Calculations on FLuTe [P6_3/mmc] with r2SCAN+rVV10 yield an average volume per atom of 23 Å3/atom. Calculations on NaCO2 [P21/c] with PBE yield an average volume per atom of 12 Å3/atom. Experiment gives NaCO2 (P21/c) a volume of 11.71 Å³/atom (140 K, diffraction). Calculations on CuGaHgSe3 [C222_1] with r2SCAN yield an average volume per atom of 24 Å3/atom. With r2SCAN, we obtain for CoCl2·2H2O [C2/m] an average volume per atom of 12 Å3/atom. With r2SCAN, we obtain for YFeSi [P4/nmm] (no spin) an average volume per atom of 18 Å3/atom. With r2SCAN, we obtain for Pd5Sr [P6/mmm] an average volume per atom of 19 Å3/atom. As measured, Pd5Sr (P6/mmm) has a volume of 18.66 Å³/atom (diffraction). With PBE, we obtain for Zr5SnBi2 [C2/m] an average volume per atom of 24 Å3/atom. With r2SCAN, we obtain for CaCuGa [Pnma] an average volume per atom of 19 Å3/atom. With r2SCAN, we obtain for Sr2Pd3Si5 [Ibam] an average volume per atom of 18 Å3/atom. Calculations on Cs3LiSn4 [P-4m2] with r2SCAN yield an average volume per atom of 46 Å3/atom. Calculations on K4O4TeW [P3m1] with r2SCAN+rVV10 yield an average volume per atom of 25 Å3/atom. With r2SCAN+U, we obtain for V2O3F [Pc] an average volume per atom of 10 Å3/atom. With r2SCANh, we obtain for AuScO2 [R-3m] an average volume per atom of 14 Å3/atom. Calculations on B3ReRu2 [I4_1md] with r2SCAN yield an average volume per atom of 10 Å3/atom. With r2SCAN, we obtain for C2LaLiO6 [C2/c] an average volume per atom of 11 Å3/atom. Calculations on CaGa2MnSi [P4/nmm] with r2SCAN yield an average volume per atom of 19 Å3/atom.